Calculated properties

1. chalcopyrite CuInS$_2$, on the r2SCAN structure: r2SCAN0 calculated band gap 2.06 eV; vs experimental value: band gap 1.53 eV (chalcopyrite)
2. BaGa2Ge2O8 (P21/c): r2SCAN0 calculated band gap 6.57 eV
3. zinc-blende BeS: vdW-DF3-opt2 calculated band gap 3.08 eV; vs experimental value: band gap 5.5 eV
4. monoclinic Zn$_2$P$_2$S$_6$ (C2/m), on the r2SCAN+rVV10 structure: QSGW calculated band gap 3.98 eV; vs experimental value: band gap 3.4 eV
5. B1 KBr, on the r2SCAN+rVV10 structure: DD-r2SCANH with spin-orbit coupling calculated band gap 7.53 eV; vs experimental value: band gap 7.4 eV
6. rhombohedral B4C (R-3m): r2SCAN0 calculated band gap 3.41 eV; vs experimental value: band gap 2.09 eV (boron carbide, exact stoichiometry not stated; later revised value)
7. orthorhombic AgVO$_2$(IO$_3$)$_2$ (Pccn), on the r2SCAN structure: G0W0 from r2SCAN, plus r2SCAN's shift by spin-orbit coupling calculated band gap 3.03 eV
8. calcite-type MgCO$_3$: SCAN calculated band gap 5.81 eV
9. cubic Tb$_3$Fe$_5$O$_{12}$ (Ia$\bar{3}$d): B3LYP (remark: 4f levels left out) calculated band gap 3.26 eV
10. chalcopyrite LiInTe$_2$ (I$\bar{4}$2d), on the r2SCAN+rVV10 structure: QSGW with the vertex calculated band gap 2.85 eV; vs experimental value: band gap 1.46 eV (chalcopyrite)
11. CsCl-type CsAu, on the r2SCAN structure: evGW0 calculated band gap 2.58 eV; vs experimental value: optical gap 2.5 eV (strong excitonic absorption threshold, weaker absorption at lower energies, optical absorption)
12. hexagonal YAlO3 (P63/mmc), on the r2SCAN structure: G0W0 from r2SCAN, plus r2SCAN's shift by spin-orbit coupling calculated band gap 6.19 eV
13. ZnB12O24H10 (P21/c, No. 14), geometry from r2SCAN plus rVV10 nonlocal correlation: TASK calculated band gap 8.42 eV
14. orthorhombic YF3 (Pnma): revTPSS calculated band gap 8.09 eV
15. monoclinic Pr$_2$Te$_4$O$_{11}$ (C2/c), on the r2SCAN structure: LC-ωPBE (remark: 4f levels left out) calculated band gap 9.83 eV
16. monoclinic Pb$_7$Bi$_4$Se$_{13}$ (C2/m), on the r2SCAN+rVV10 structure: CAM-B3LYP calculated band gap 3.17 eV; vs experimental value: optical gap 0.23 eV (at an unstated temperature, by diffuse reflectance)
17. triclinic AgBiP$_2$S$_6$ (P$\bar{1}$), on the r2SCAN+rVV10 structure: an optimally tuned hybrid with spin-orbit coupling calculated band gap 1.81 eV; vs experimental value: band gap 1.7 eV (powder, 295 K, diffuse reflectance)
18. trigonal CaZn$_2$N$_2$ (P$\bar{3}$m1), on the r2SCAN structure: DD-r2SCANH with spin-orbit coupling calculated band gap 2.08 eV; vs experimental value: band gap 1.9 eV (crystalline CaZn2N2, powder, 300 K, optical absorption)
19. vacancy-ordered double perovskite Cs$_2$TeI$_6$, on the r2SCAN+rVV10 structure: QSGW calculated band gap 2.59 eV; vs experimental value: optical gap 1.59 eV (UV-vis reflectance)
20. monoclinic ZrSe$_3$ (P2$_1$/m): r2SCANh calculated band gap 1.38 eV; vs experimental value: optical gap 1.25 eV (ZrSe3 type)
21. Hg3AsS4Br (P63mc), on the r2SCAN structure: DD-RSH-CAM with spin-orbit coupling calculated band gap 2.73 eV; vs experimental value: optical gap 2.43 eV (taken as an indirect gap, at room temperature, from a Tauc plot of absorption, on a single crystal)
22. monoclinic Pb$_2$Nb$_2$O$_3$(SeO$_3$)$_4$ (C2/c): HSE06, corrected for spin-orbit coupling calculated band gap 3.99 eV; vs experimental value: Pb2Nb2O3(SeO3)4 (monoclinic): band gap 3.15 eV
23. orthorhombic BaMgF$_4$ (Cmc2$_1$): vdW-DF3-opt2 calculated band gap 6.98 eV; vs experimental value: optical gap 9.5 eV (absorption onset from transmission and excitation spectra)
24. orthorhombic CaZrO3 (Pnma): B3LYP calculated band gap 5.93 eV
25. potassium red bronze (KMo$_3$O$_9$), on the r2SCAN+U structure: HSE06 calculated band gap 1.10 eV
26. orthorhombic NaIn(TeO$_3$)$_2$ (Pbca): HSE06 calculated band gap 4.40 eV
27. tetragonal Tl$_2$CdSnSe$_4$ (I$\bar{4}$2m), on the r2SCAN+rVV10 structure: B3LYP calculated band gap 1.60 eV; vs experimental value: band gap 1.39 eV (optical)
28. monoclinic AlVTe$_2$O$_8$ (P2$_1$/c): optB88-vdW calculated band gap 2.57 eV; vs experimental value: band gap 2.9 eV (UV-vis diffuse reflectance)
29. C40 CrSi$_2$ (P6$_2$22): HSEsol calculated band gap 1.33 eV; vs experimental value: band gap 0.35 eV (C40, single crystal)
30. cubic perovskite KMnF3 (Pm-3m): MS2 calculated band gap 2.82 eV
31. alpha-Mg$_3$Bi$_2$: r2SCAN calculated band gap 0.25 eV; vs experimental value: Mg3Bi2 (amorphous): optical gap 0.15 eV (film, possibly lowered by composition fluctuations, optical measurements)
32. InP: r2SCAN0 calculated band gap 2.31 eV; vs experimental value: band gap 1.34 eV (zincblende, 300 K, direct)